## Ti5Si (R32), (10-10) facet, 7.2 Å film
DFT-HSE06 results
theoretical E_gap: 0.00 eV

## V-phase Sc2AlSi2
DFT-PBEsol results
theoretical E_gap: 0.00 eV

## Cu2Au7 (P-31m)
revTPSS results
theoretical E_gap: 0.00 eV

## L12 Pt3Al, (3 1 1) facet, 7.0 Å film
HISS results
theoretical E_gap: 0.00 eV

## Co4AlSi3Ge4 (I-42m)
LAK results
theoretical E_gap: 0.00 eV

## HfNi2Si2 (P4/nmm), (100) surface, 3.7 Å film
DFT (LDA) results
theoretical E_gap: 0.00 eV

## MoFe4 (I4/m), (1 0 0) facet, 9.6 Å film
DFT-r2SCAN results
remark: doubtful
theoretical E_gap: 0.00 eV

## GaAl2N3 (I-4m2), (1 0 0) facet, 4.7 Å film
DFT-HSE06 results
theoretical E_gap: 2.69 eV
experiment: GaAl2N3 (alloy, P63mc): band gap 4.87 eV (film, optical transmittance and reflectance)

## Al3Ga3P5As (P1)
GW (G0W0 from r2SCAN) results
theoretical E_gap: 2.37 eV

## IrIn (C2/m), (010) surface, 4.4 Å film
DFT-HSE06 results
theoretical E_gap: 0.00 eV

## Al2NP (Pmc21), (110) surface, 6.0 Å film
HLE17 results
theoretical E_gap: 2.79 eV

## Sc3Cu2 (P4/mmm), (1 1 0) facet, 9.1 Å film
DFT-PBEsol results
theoretical E_gap: 0.00 eV

## TaRh (Pmma), (001) surface, 9.6 Å film
DFT-HSE06 results
theoretical E_gap: 0.00 eV
experiment: bulk TaRh (phase not stated): band gap 0 eV (a metal, no gap)

## CsBr2 (I4/mmm), (1 1 0) facet, 13.8 Å film
WC results
theoretical E_gap: 1.84 eV

## Hf2S (P-3m1)
DFT-HSE06 results
theoretical E_gap: 0.00 eV

## hexagonal diamond Si
HSE12s results
theoretical E_gap: 0.93 eV
experiment: band gap 1.2 eV (4-layer polytype, optical transmission)

## KRbAsOF5 (Imm2)
DSH results
theoretical E_gap: 9.22 eV

## TiRhAs (F-43m), (110) surface, 4.1 Å film
N12-SX results
theoretical E_gap: 0.95 eV

## PdNiTe (Pnma)
TM results
theoretical E_gap: 0.00 eV

## TaNbGe (Pnma), (0 0 1) facet, 8.4 Å film
DFT-r2SCAN results
theoretical E_gap: 0.00 eV

## K2MgH4 (I4/mmm)
HSE12s results
theoretical E_gap: 4.51 eV

## PtNb2Te6 (C2/m), sheet, 2 layers
DFT-HSE06 results
theoretical E_gap: 0.00 eV

## Co2PdSi2 (P4/mbm)
DFT-HSE06 results
theoretical E_gap: 0.00 eV

## GaSb (I-4m2)
r2SCAN+rVV10 results
theoretical E_gap: 0.00 eV
experiment: GaSb (sphalerite, F-43m): band gap 0.72 eV